Simulation summary

compound; symmetry; system; method; remark; result; experiment
SrB2PtO6; R-3; +3% biaxial strain in the (11-20) plane; r2SCAN+SOC; -; calculated Eg^dir 2.657 eV; -
CdP2; Pna21; -; HSE06; -; calculated Eg^dir 2.430 eV; CdP2 (P43212): band gap = 2.02 eV (single crystal, 293 K)
In6PSb5; C222, No. 21; P = 0.5 GPa; r2SCANh; -; calculated Eg^dir 0.579 eV; -
In2GaAl2N5; R3m, No. 160; uniaxial [1-100] strain of -1%; r2SCAN; -; calculated Eg^dir 1.160 eV; -
Fe4HfSi3; P4/mmm, No. 123; -; MS-PBEl; doubtful: the gap is so narrow that the bands may be crossed or inverted; calculated Eg^dir 0.111 eV; -
AgAlO2; P63/mmc; +2.25% uniaxial strain along [1-100]; DD-RSH-CAM; -; calculated Eg^dir 4.753 eV; -
BeHgCdTe3; Imm2, No. 44; -; r2SCAN; -; calculated Eg^dir 0.991 eV; -
B2CTe; I-42d, No. 122; -; HSE06; -; "calculated Eg^dir 0.989 eV; orientationally averaged effective hole mass (harmonic average) 0.376 m_e"; -
NaLi2Sb; R3m, No. 160; -; r2SCAN; -; calculated Eg^dir 1.039 eV; -
6H-SiC; P63mc; +2% biaxial strain in the (11-20) plane; GFN1-xTB (tight binding); -; calculated Eg^dir 2.872 eV; unstrained SiC (3C, F-43m): smallest direct gap = 6.0 eV (298 K)
K2PtS2; Cmc21; at 1 GPa; AM05; -; calculated Eg^dir 1.695 eV; -
MgZn2SSe2; P3m1, No. 156; -; PBE0; -; calculated Eg^dir 2.165 eV; -
Cs2SrI3Cl; Immm; on the lattice of Cs2CaI3Cl; DD-RSH-CAM; -; calculated Eg^dir 6.672 eV; -
ZrS2 (zirconium disulphide); R-3m, No. 166; P = 0.5 GPa; LDA; -; calculated Eg^dir 1.394 eV; -
BaSiTe3; C2/m, No. 12; -; HSE06; -; calculated Eg^dir 1.701 eV; -
BaAl2Se4; Cccm, No. 66; -; MS0; -; calculated Eg^dir 3.796 eV; -